Calculated properties

Crystal & Symmetry & System & Functional & Remark & Calculated energy band gap [eV] & experimental value \\
\hline
monoclinic MnCrIr2 & P2/m & - & PBEsol & - & 0.00 & - \\
TiRuSi & Pnma & - & HSE12s & - & 0.00 & - \\
HgZn3SSe3 & Cm & +1.2% biaxial strain in the (001) plane & HSE06 & - & 1.58 & - \\
rhombohedral GaAl3BAs5 & R3m & - & r2SCANh & - & 1.03 & - \\
Ti2Sn & P63/mmc & - & PBEsol+DMFT & - & 0.00 & - \\
tetragonal In2Pt & I4/mcm & - & AM05 & - & 0.00 & - \\
orthorhombic Ag2GeS3 & Cmc21 & uniaxial ε_[010] = -3.6%, ε⊥ = 0 & HSE06 & doubtful: two programs disagree under PBEsol & 1.80 & unstrained Ag2GeS3 (Cmc21): band gap = 1.98 eV (optical absorption edge) \\
monoclinic Nb2Sn3S10 & C2/m & [010], [100] shear strain component = +4.5% & PBE0 & doubtful: the cells may differ in a second way, such as a distortion that only some of them made, so their differences needn't come from the stated change & 1.40 & - \\
orthorhombic C4H9NS3 & P212121 & - & DD-PBE0 & - & 3.91 & - \\
rhombohedral ZnSnCl6 & R-3 & +3% equibiaxial strain in (0001), other strain components zero & HSE06 & - & 3.03 & - \\
monoclinic NiN4H6O4 & C2/m & - & r²SCAN & - & 1.95 & - \\
tetragonal BiPO4 & I41/amd & - & LC-ωPBE & - & 11.12 & BiPO4 (phase not stated): band gap = 3.7 eV \\